AlNaSi [P4/nmm], +1.5% equibiaxial strain in (001) by PET-OMat-S (machine-learned potential) -> volume 21.4 Å³ per atom; vs experiment: unstrained AlNaSi (P4/nmm): volume 21.03 Å³/atom (diffraction)
MoW3Se8 [Pmm2], pressure: 1.5 GPa by SevenNet-l3i5+D3(BJ) (machine-learned potential) -> volume 19.4 Å³ per atom
Zn3Sc [P63/mmc] by PET-MAD-S 1.6 (machine-learned potential) -> volume 16.1 Å³ per atom
In2AlGaP3As [Amm2] by DFT-PBEsol -> volume 23.3 Å³ per atom